{"formula": "CoRu", "sg": "Pm-3m", "xc": "WC", "net magnetic moment [μB per atom]": 0.8}
{"formula": "tetragonal CeAsO4", "sg": "I4_1/a", "xc": "DFT (r2SCAN)", "largest spin moment on one atom [μB]": 0.960}
{"formula": "trigonal GaBNAs", "sg": "P3m1", "xc": "DFT-LDA", "volume [Å³ per atom]": 14}
{"formula": "orthorhombic MgNb2O6", "sg": "Cmmm", "xc": "DFT-LDA", "remark": "doubtful: it includes the strain energy of another functional's geometry", "energy relative to the P-421m order [meV/atom]": 25.91}
{"formula": "trigonal Rb2PtF6", "sg": "P-3m1", "case": "+1.5% shear strain between [11-20] and [1-100]", "xc": "DFT (r2SCAN)", "energy relative to the unstrained cell [meV/atom]": 0.199, "shear stress [GPa]": 0.263}
{"formula": "cubic Nb4AlTe8", "sg": "F-43m", "case": "+3% biaxial strain in the (111) plane, other dimensions held", "xc": "optB88-vdW", "density of states within about 0.4 eV of the Fermi level [states/eV per atom]": 0.595, "energy relative to the unstrained cell [meV/atom]": 17.32, "mean in-plane stress, positive in tension [GPa]": 3.341}
{"formula": "Nb3MoRu5Co3", "sg": "Pmm2", "case": "-1% uniaxial strain along [001]", "xc": "revTPSS", "density of states within about 0.4 eV of the Fermi level [states/eV per atom]": 1.042, "energy relative to the unstrained cell [meV/atom]": 0.944, "uniaxial stress, positive in tension [GPa]": -2.022}
{"formula": "monoclinic InGa2AlAs4", "sg": "Pm", "case": "+2.4% uniaxial strain along [010], other dimensions held", "xc": "HSE06@PBE", "calculated smallest direct gap [eV]": 1.043}
{"formula": "orthorhombic GeSi5", "sg": "Pmma", "case": "at 3 GPa", "xc": "DFT (PBE)", "remark": "without LO-TO splitting", "highest zone-center phonon frequency [cm⁻¹]": 509}
{"formula": "tetragonal ZrHfO4", "sg": "P4/mmm", "xc": "HSE06@PBE", "calculated smallest direct gap [eV]": 5.321}
{"formula": "Mg2GeSe6S", "case": "two-dimensional structure", "xc": "HSE06@PBE", "calculated band gap [eV]": 2.2}
{"formula": "Zr2InC MAX phase", "case": "+2% biaxial strain in the (0001) plane, other dimensions held", "xc": "PET-MAD-S 1.6 (machine-learned potential)", "energy relative to the unstrained cell [meV/atom]": 12.87, "mean in-plane stress, positive in tension [GPa]": 5.404}
{"formula": "hexagonal BaTiIr6Si4", "sg": "P6/mmm", "xc": "DFT (PBEsol)", "spin polarisation near the Fermi level [%]": 30.52}
{"formula": "tetragonal PbCaVO4", "sg": "I4mm", "xc": "PET-OMat-S (machine-learned potential)", "shear modulus (Hill average) [GPa]": 39.72, "Young's modulus (Hill average) [GPa]": 106.9, "elastic constant C11 [GPa]": 174.8, "elastic constant C12 [GPa]": 53.65, "elastic constant C13 [GPa]": 104.1, "elastic constant C33 [GPa]": 194.7}
{"formula": "GaAl2Sb3", "sg": "P3m1", "xc": "PBEsol+D3(BJ)", "calculated smallest direct gap [eV]": 0.688}
{"formula": "rhombohedral Ge2SSe", "sg": "R-3m", "expt.": "Ge2SSe (alloy, Pnma): smallest direct gap 1.38 eV (polarised absorption and photoreflectance)", "xc": "TASK", "calculated smallest direct gap [eV]": 0.286}
{"formula": "ZnCu2", "sg": "I4/mmm", "case": "+2% biaxial strain in the (001) plane", "xc": "DFT (PBE)", "strain normal to the (001) plane [%]": -3.744}
{"formula": "rhombohedral InGaPSb", "sg": "R3m", "xc": "DFT (r2SCAN)", "formation energy [eV per atom]": -0.3}
{"formula": "Sn2S3Se", "sg": "P3m1", "case": "+0.5% biaxial strain in the (0001) plane", "xc": "PBE+D3(BJ)", "lattice constant a [Å]": 3.727, "lattice constant c [Å]": 11.71, "density [g/cm³]": 4.861, "mean distance to the nearest neighbour [Å]": 2.617, "shortest distance from Sn to its first shell of neighbours [Å]": 2.597, "longest distance from Sn to its first shell of neighbours [Å]": 2.693}
{"formula": "tetragonal LaYbTi2O6", "sg": "P4/mmm", "xc": "DFT (r2SCAN)", "remark": "doubtful: it includes the strain energy of another functional's geometry", "formation energy [eV per atom]": -3.6}
{"formula": "W3MoS2Se6", "sg": "Pm", "xc": "PBEsol+SOC", "hole mass (harmonic mean over directions) [m_e]": 0.815}
{"formula": "rhombohedral LaSc2BiO6", "sg": "R3", "xc": "DFT (PBE)", "mean electron effective mass [electron masses]": 0.67}
{"formula": "hexagonal H2CdO2", "case": "-1.5% uniaxial strain along [0001]", "expt.": "H2CdO2 (P-3m1): band gap 4.45 eV (nanostructure, 40 nm, optical absorption)", "xc": "HSE06@PBE", "calculated band gap [eV]": 3.2}
{"formula": "SrBaHf2O6", "sg": "P4/mmm", "xc": "SevenNet-0+D3(BJ) (machine-learned potential)", "formation energy [eV per atom]": -3.5}